Computed values

* Al2V5C3 [#166], neutral Vac_{Al}, relative to the pure elements, supercell of 40 atoms: optPBE-vdW (remark: doubtful: it includes the strain energy of another functional's geometry) defect formation enthalpy ΔH_f 2.83 eV
* ordered GeS0.5Se0.5 [#14], two-dimensional (2D) nanosheet, 2 layers thick: TASK VBM depth below vacuum 4.92 eV [experiment: GeS0.5Se0.5 (alloy, Pnma): ionisation energy 5.6 eV (XPS)]
* HfSi, slab cut parallel to the (001) plane, approximately 8 Å thick: PBEsol electron work function 4.10 eV
* SnInAu [#186], Zn_{Au}, site fraction 1/8: r2SCAN DOS within ~0.4 eV of E_F 0.389 states/eV per atom
* Ir2TiScLa [#119], (100) facet, 6.4 Å slab: optB86b-vdW electron work function 3.73 eV
* CuCaAs [#187], (11-20) facet, 4.1 Å slab: r2SCAN E_vac − E_CBM 3.04 eV
* Hf4C2AsSe [#187]: PBEsol bulk modulus K 179 GPa
* AlMoV4 [#123], neutral C_{i}, relative to the pure elements, supercell of 24 atoms: PBEsol defect formation enthalpy ΔH_f 0.33 eV